DFT results

With r2SCAN+D3(BJ), we obtain for As_Se (next to 3 Sn) in PtS3SeSn (space group Cm, monoclinic) (1/6 substitution) a theoretical widest gap near the Fermi level of 1.087 eV and a theoretical gap between filled and empty levels of 0.000 eV.
With DFT (PBEsol), we obtain for Rh substituting for Os in Cs2OsZnC6N6 (space group Fm-3m) (1 in 4) a theoretical widest gap near the Fermi level of 3.872 eV and a theoretical gap between filled and empty levels of 0.000 eV.
Calculations on Zn substituting for Ag in Ag2SeO4 (space group Fddd) (1 in 8) with r2SCAN+D3(BJ)+SOC yield a theoretical widest gap near the Fermi level of 0.533 eV and a theoretical gap between filled and empty levels of 0.000 eV.
Calculations on As2Se3 (space group C2/m) with HSE06 hybrid DFT yield a theoretical widest gap near the Fermi level of 1.078 eV and a theoretical gap between filled and empty levels of 1.078 eV. When As2Se3 (amorphous) is measured, the optical gap is 1.8 eV (300 K, optical absorption).
Calculations on Sn_Si in zinc silicate-V (1/4 substitution) with HISS yield a theoretical widest gap near the Fermi level of 4.454 eV and a theoretical gap between filled and empty levels of 4.454 eV. When undoped Zn2SiO4 (willemite, R-3) is measured, the band gap is 5.4 eV.
With M06-2X, we obtain for cuprous chromite (CuCrO2) (space group C2/m, monoclinic) a theoretical widest gap near the Fermi level of 6.635 eV, a theoretical gap between filled and empty levels of 6.635 eV and a largest spin moment on one atom of 2.921 μB. When CuCrO2 (R-3m) is measured, the ordered moment is 2.8 μB (single crystal, for Cr, 5 K, neutron diffraction). When CuCrO2 (R-3m) is measured, the band gap is 3.2 eV.
With rVV10, we obtain for boron disulfide (BS2) (space group P21/c, monoclinic) a theoretical widest gap near the Fermi level of 2.234 eV and a theoretical gap between filled and empty levels of 2.234 eV.
Calculations on rubidium lead telluride (Rb2PbTe2) (space group Ibam, orthorhombic) with DFT (PBEsol) yield a theoretical widest gap near the Fermi level of 1.397 eV and a theoretical gap between filled and empty levels of 1.397 eV.
With r2SCAN0, we obtain for Al_Pb (site 2 of 2) in lead titanium tin oxide (Pb2TiSnO6) (space group R3, rhombohedral) (1/8 substitution) a theoretical widest gap near the Fermi level of 3.217 eV, a theoretical gap between filled and empty levels of 1.110 eV, a net spin moment of the cell of 1 μB and a largest spin moment on one atom of 0.242 μB.
With HLE17, we obtain for RbNbAsO5Cl (space group P4/nmm) a theoretical widest gap near the Fermi level of 3.102 eV and a theoretical gap between filled and empty levels of 3.102 eV.
Calculations on yttrium cadmium selenide (Y2CdSe4) (space group I41/amd, tetragonal) with PBE0 yield a theoretical widest gap near the Fermi level of 2.101 eV and a theoretical gap between filled and empty levels of 2.101 eV.
With GFN1-xTB (tight binding), we obtain for neutral V_Se (site 1 of 4) in a sheet of Mo3S2Se4 (cell size N_atoms = 27) a theoretical widest gap near the Fermi level of 0.911 eV and a theoretical gap between filled and empty levels of 0.911 eV.
With HSE06 hybrid DFT, we obtain for neutral Cu_i in BaO6RuSb (space group P312, trigonal) (cell size N_atoms = 27) a theoretical widest gap near the Fermi level of 0.991 eV, a theoretical gap between filled and empty levels of 0.625 eV, a net spin moment of the cell of 8 μB and a largest spin moment on one atom of 1.774 μB.
Calculations on S substituting for O (site 4 of 4) in Ti3GeO8 (space group P2) (1 in 32) with r2SCAN+D3(BJ)-ATM (remark: doubtful: the cell isn't fully relaxed) yield a theoretical widest gap near the Fermi level of 1.949 eV and a theoretical gap between filled and empty levels of 1.949 eV.
Calculations on N_P in CaHK3O8P2 (space group C2/m, monoclinic) (1/8 substitution) with WC yield a theoretical widest gap near the Fermi level of 4.572 eV and a theoretical gap between filled and empty levels of 4.572 eV.
With HSE06 hybrid DFT, we obtain for neutral As_i in potassium platinum arsenide (K2PtAs2) (space group C2/c, monoclinic) (cell size N_atoms = 30) (remark: doubtful) a theoretical widest gap near the Fermi level of 0.506 eV.
With HSE06 hybrid DFT, we obtain for neutral V_Sb (next to 2 Y) in barium yttrium antimonide (Ba3YSb3) (space group C2/c, monoclinic) (cell size N_atoms = 28) a theoretical widest gap near the Fermi level of 0.435 eV and a theoretical gap between filled and empty levels of 0.000 eV.
Calculations on Sb_Te (site 5 of 7) in magnesium mercury zinc telluride (Mg2Hg3Zn2Te7) (space group Cm, monoclinic) (4.76% Sb substitution) with AM05 yield a theoretical widest gap near the Fermi level of 0.576 eV and a theoretical gap between filled and empty levels of 0.000 eV.
Calculations on N substituting for O (site 1 of 3) in ZnSiO3 (space group R3m) (16.7% N) with evGW@r2SCAN yield a theoretical widest gap near the Fermi level of 2.395 eV and a theoretical gap between filled and empty levels of 2.395 eV.
Calculations on a 2D sheet of HfSSe with HISS+SOC yield a theoretical widest gap near the Fermi level of 1.727 eV and a theoretical gap between filled and empty levels of 1.727 eV.
Calculations on Nb_Al in zinc blende aluminum arsenide (1/27 substitution) with r2SCAN+D3(BJ)-ATM yield a theoretical widest gap near the Fermi level of 0.689 eV and a theoretical gap between filled and empty levels of 0.689 eV. In experiments on undoped AlAs (F-43m), the band gap is 2.16 eV (298 K).
With GW (G0W0 from r2SCAN), we obtain for Ga_Al in silver zinc aluminum telluride (AgZn2AlTe4) (space group I-42m, tetragonal) (1/4 substitution) a theoretical widest gap near the Fermi level of 1.914 eV and a theoretical gap between filled and empty levels of 1.914 eV.
With ωB97X, we obtain for neutral V_Sr in strontium disulfide (SrS2) (space group C2/c, monoclinic) (cell size N_atoms = 24) (remark: doubtful: the moment doesn't fit the electron count, so bands are partly filled on this k-mesh) a theoretical widest gap near the Fermi level of 2.423 eV, a theoretical gap between filled and empty levels of 0.000 eV, a net spin moment of the cell of 1 μB and a largest spin moment on one atom of 0.226 μB. Experimentally, SrS2 (C2/c) has a band gap of 2.47 eV (nanostructure, diffuse reflectance).
Calculations on neutral V_Zn (site 2 of 3) in cadmium zinc selenide (Cd5Zn3Se8) (space group Cm, monoclinic) (cell size N_atoms = 32) with rev-vdW-DF2 yield a theoretical widest gap near the Fermi level of 0.671 eV and a theoretical gap between filled and empty levels of 0.000 eV.